In2SiF6 (P-3m1) was studied in r2SCAN, where its calculated least direct gap equals 4.31 eV.
Within HSE06, Ga1 Sc1 Te3 (R3m, No. 160) is found to have a calculated least direct gap of 0.77 eV and a calculated band gap with spin-orbit coupling of 0.35 eV.
Al1 As3 Ba3 (Cmce, No. 64) was studied in HSE06, where its calculated least direct gap equals 1.30 eV and its calculated band gap with spin-orbit coupling equals 1.21 eV.
Within HSE06, Al2 As2 Te1 Zn1 (Pmn2_1, No. 31) is found to have a calculated least direct gap of 2.00 eV.
B3 In2 O9 Y1 (P-3c1, No. 165) was studied in HSE06, where its calculated least direct gap equals 5.73 eV, its calculated band gap with spin-orbit coupling equals 5.27 eV, its density equals 5.01 g/cm³ and its energy above competing phases equals 12 meV/atom.
Within r2SCAN0, F47 Ga1 O1 Pt8 Sr7 (P1, No. 1) is found to have a calculated least direct gap of 4.56 eV, a density of 5.53 g/cm³ and an energy above competing phases of 55 meV/atom.
Ba1 O3 Ti1 (Cmcm, No. 63) was studied in r2SCAN, where its calculated least direct gap equals 4.23 eV. Measurements on Ba1 O3 Ti1 (P4mm) find a smallest direct gap of 3.05 eV (298 K, optical absorption).
rock-salt SrO was studied in r2SCANh, where its calculated least direct gap equals 4.69 eV, its density equals 5.03 g/cm³ and its energy above competing phases equals -834 meV/atom. Experiment gives it a smallest direct gap of 5.79 eV (at X, at an unstated temperature, by optical measurements, on a single crystal) and a density of 4.9 g/cm³.
Within HSE06, Mg5 O15 Ta4 (P3, No. 143) is found to have a calculated least direct gap of 5.50 eV.
O4 Sr1 Tm2 (Cmcm, No. 63) was studied in HSE06 (remark: 4f levels left out), where its calculated least direct gap equals 4.87 eV and its calculated band gap with spin-orbit coupling equals 4.79 eV.
La1 O3 Sc1 (R3c, No. 161) was studied in HSE06, where its calculated least direct gap equals 5.98 eV and its density equals 5.78 g/cm³. As measured, La1 O3 Sc1 (Pnma) has a band gap of 6.0 eV (onset of optical conductivity). As measured, La1 O3 Sc1 (perovskite, Pnma) has a density of 5.786 g/cm³ (from unit-cell volume).
Within HSE06, La1 Mo1 Nb3 S14 W3 (P-6, No. 174) is found to have a calculated least direct gap of 1.97 eV and a calculated band gap with spin-orbit coupling of 1.56 eV.
Within HSEsol, KLi2Sr4Si2Cl3 (R-3m) is found to have a calculated least direct gap of 0.65 eV, a density of 2.88 g/cm³ and an energy above competing phases of -8 meV/atom.
MgV2Si4O10(OH)F (P-1) was studied in r2SCAN+U, where its calculated least direct gap equals 2.75 eV.
NaCu5As2S8 (Pm) was studied in HSE06, where its calculated least direct gap equals 0.99 eV and its calculated band gap with spin-orbit coupling equals 0.99 eV.
Within HSE06, Hg1 Li2 Se4 Si1 (P2_1, No. 4) is found to have a calculated least direct gap of 2.78 eV and a calculated band gap with spin-orbit coupling of 2.68 eV.